Simulation summary

Calculations on Cd₄Se₃S [P4̄3m] with r2SCAN yield a calculated electronic band gap of 1.05 eV.

With PBEsol, we obtain for a 2D form of VSe₂ (biaxially strained in plane by +2.4%) (remark: not the ground state) a calculated electronic band gap of 0.00 eV.

Calculations on LiSbTe₂ [P3̄m1] (-2% [0001] uniaxial strain) with HSE06@PBE yield a calculated electronic band gap of 0.87 eV.

Calculations on K₂SnBrClI₄ [I4mm] with PBE0@PBE yield a calculated electronic band gap of 2.00 eV.

With PBE, we obtain for Sn₃Ge₃Si₄ [Imm2] (+1.5% biaxial strain parallel to (001), zero out-of-plane strain) a calculated electronic band gap of 0.00 eV.

With PBE0@PBE, we obtain for Li8HfO6 [R-3] (-1.2% biaxial strain in the (11-20) plane) a calculated electronic band gap of 8.05 eV.

With HSEsol, we obtain for SrAlSiH [P3m1] a calculated electronic band gap of 1.07 eV. In the lab, SrAlSiH (P3m1) shows an optical gap of 0.63 eV (at an unstated temperature, by optical absorption).

With LDA, we obtain for Nb₂VN₃ [P6̄m2] (under an applied pressure of 8 GPa) a calculated electronic band gap of 0.00 eV.

Calculations on Na2O [Pn-3m] with GW (G0W0@PBE) yield a calculated electronic band gap of 1.21 eV.

Calculations on FeCdIn₈ [C222] with LAK yield a calculated electronic band gap of 0.00 eV.

Calculations on Ga3AlPAs3 [Amm2] (+1.6% uniaxial strain along [010]) with PBE yield a calculated electronic band gap of 0.61 eV.

Calculations on BaIn₂Si₂ [P4mm] with PBEsol yield a calculated electronic band gap of 0.00 eV.